{"compound": "ZnO2", "space_group": "#205", "system": "-4.5% biaxial strain in the (001) plane", "method": "GGA-PBEsol", "remark": "without LO-TO splitting", "ω_max(Γ) [cm⁻¹]": 894}
{"compound": "Sr2CN2F2", "space_group": "#164", "system": "+0.5% uniaxial strain along [1-100]", "method": "GGA-PBEsol", "min. optical phonon freq. at Γ (imag. as negative) [cm⁻¹]": 70.29}
{"compound": "TlRbBi2S4", "space_group": "C2", "method": "DSH", "theoretical band gap E_g [eV]": 2.04}
{"compound": "Zr3TiO8", "space_group": "P-43m", "method": "r2SCAN meta-GGA", "length of lattice vector a [Å]": 5.078, "ρ_calc [g/cm³]": 5.702, "avg. NN distance r_NN [Å]": 2.000, "smallest first-neighbour distance of oxygen [Å]": 1.857, "longest center-to-vertex distance in the O coordination polyhedron [Å]": 2.102}
{"compound": "Ru4GeSi", "space_group": "#123", "method": "r2SCAN+rVV10", "volume per atom [Å³ per atom]": 14.9}
{"compound": "SrAuO2", "space_group": "#12", "method": "r2SCAN meta-GGA", "theoretical band gap E_g [eV]": 1.77}
{"compound": "ScRuGa5", "space_group": "P4/mmm", "method": "HSE06 hybrid DFT", "theoretical band gap E_g [eV]": 0.00}
{"compound": "YMn2GeSi", "space_group": "#107", "method": "HSE06 hybrid DFT", "remark": "doubtful; without LO-TO splitting", "ω_max(Γ) [cm⁻¹]": 371}
{"compound": "TaInS2", "space_group": "#187", "system": "+2.4% uniaxial strain along [0001], other dimensions held", "method": "WC", "remark": "doubtful", "energy relative to the unstrained structure [meV atom⁻¹]": 4.955}
{"compound": "AuNi", "space_group": "#221", "method": "r2SCAN+rVV10", "ΔE_f [eV/atom]": 0.14}
{"compound": "MgPdCuGe", "space_group": "#216", "method": "GAM", "compression modulus [GPa]": 86}
{"compound": "Ag3Pt5", "space_group": "#38", "system": "on the lattice of Ag3Au5", "method": "GGA-PBEsol", "remark": "without LO-TO splitting", "ω_max(Γ) [cm⁻¹]": 167}
{"compound": "rock-salt InSe", "space_group": "Fm-3m", "method": "r2SCAN+D4", "theoretical band gap E_g [eV]": 0.00, "experiment": "InSe (phase not stated): band gap 1.32 eV (0 K)"}
{"compound": "SnGe3RuP4", "space_group": "#1", "method": "HSE06 hybrid DFT", "mean separation ⟨d⟩ between tin and its 4 closest neighbors [Å]": 2.488}
{"compound": "LiNbO3", "space_group": "#99", "method": "r2SCAN meta-GGA", "volume per atom [Å³ per atom]": 12.5, "experiment": "LiNbO3 (R3c): volume 10.62 Å³/atom (300 K, diffraction)"}
{"compound": "Ba4CaTe5", "space_group": "#166", "method": "MACE-MPA-0 (machine-learned potential)", "remark": "without LO-TO splitting", "ω_max(Γ) [cm⁻¹]": 171}
{"compound": "2H-SiC", "system": "+1.2% uniaxial strain along [1-100]", "method": "PBEsol on HSE06 bands + spin-orbit coupling", "direction-averaged μ_e at 300 K [cm² V⁻¹ s⁻¹]": 1684, "average electron mobility perpendicular to the stress at 300 K [cm² V⁻¹ s⁻¹]": 1842, "μ_h (300 K, directional average) [cm² V⁻¹ s⁻¹]": 279.0, "average hole mobility perpendicular to the stress at 300 K [cm² V⁻¹ s⁻¹]": 363.9, "experiment": "unstrained SiC (4H, P63mc): hole mobility 120 cm²/(V s) (300 K, maximum); unstrained SiC (phase not stated): electron mobility 400 cm²/(V s)"}
{"compound": "AgIn2PS2", "space_group": "#119", "method": "TASK", "theoretical lowest direct bandgap [eV]": 1.297}
{"compound": "TiNb2Cr", "space_group": "#123", "method": "r2SCAN meta-GGA", "ΔE_f [eV/atom]": 0.13}
{"compound": "K2MgTiTe4", "space_group": "#121", "method": "B3PW91", "theoretical lowest direct bandgap [eV]": 2.434}
{"compound": "L12 PtPd3", "space_group": "Pm-3m", "system": "-2% biaxial strain in the (001) plane", "method": "r2SCAN meta-GGA", "min. optical phonon freq. at Γ (imag. as negative) [cm⁻¹]": 128.2}
{"compound": "Zr2Ti2Ru", "space_group": "R-3m", "method": "HSE06 hybrid DFT", "remark": "without LO-TO splitting", "ω_max(Γ) [cm⁻¹]": 264}
{"compound": "Zn7Al", "space_group": "#187", "method": "DFT-LDA", "theoretical band gap E_g [eV]": 0.00}
{"compound": "velikite (Cu2HgSnS4)", "system": "+2% uniaxial strain along [110], other dimensions held", "method": "r2SCAN meta-GGA", "min. optical phonon freq. at Γ (imag. as negative) [cm⁻¹]": 44.11}
{"compound": "NaCuHgSnSe4", "space_group": "#82", "method": "HSE06 hybrid DFT", "theoretical lowest direct bandgap [eV]": 0.972}
{"compound": "TiNbGeC", "space_group": "#164", "method": "GGA-PBEsol", "electronic DOS in a window of about ±0.2 eV centered on the Fermi energy [states/eV per atom]": 0.414, "modulus of rigidity (Hill average) [GPa]": 108.2, "aggregate Young's modulus Y (VRH) [GPa]": 271.5, "elastic stiffness constant C11 [GPa]": 298.8, "elastic stiffness constant C12 [GPa]": 110.0, "elastic stiffness constant C13 [GPa]": 135.9}
{"compound": "WTaNbAl9", "space_group": "Fmm2", "method": "DFT-LDA", "electronic DOS in a window of about ±0.4 eV centered on the Fermi energy [states/eV per atom]": 0.334}
{"compound": "BVO4", "space_group": "#141", "method": "r2SCAN meta-GGA", "min. optical phonon freq. at Γ (imag. as negative) [cm⁻¹]": 147.1, "Tr(κ_L)/3 at 300 K [W m-1 K-1]": 36.28, "300 K lattice thermal conductivity (LTC) transverse to the c axis [W m-1 K-1]": 32.07, "orientation-averaged phonon thermal conductivity at 300 K for isotopically pure material [W m-1 K-1]": 36.51}
{"compound": "Na2CdF6", "space_group": "#225", "method": "GGA-PBEsol", "volume per atom [Å³ per atom]": 13.8}
{"compound": "Sr5CaAg4Zn2", "space_group": "#12", "system": "at 4 GPa", "method": "r2SCAN meta-GGA", "electronic DOS in a window of about ±0.4 eV centered on the Fermi energy [states/eV per atom]": 0.683}
{"compound": "W2Ta3", "space_group": "C2/m", "method": "r2SCAN meta-GGA", "min. optical phonon freq. at Γ (imag. as negative) [cm⁻¹]": 110.1}
{"compound": "SrAuSi", "space_group": "#51", "method": "PET-OMAD-S (machine-learned potential)", "modulus of rigidity (Hill average) [GPa]": 28.36, "aggregate Young's modulus Y (VRH) [GPa]": 73.80, "VRH Poisson's ratio": 0.301, "speed of sound (longitudinal, polycrystalline) [km s⁻¹]": 3.695, "aggregate shear-wave velocity V_S [km s⁻¹]": 1.971, "Debye temperature derived from elastic moduli [K]": 228.2}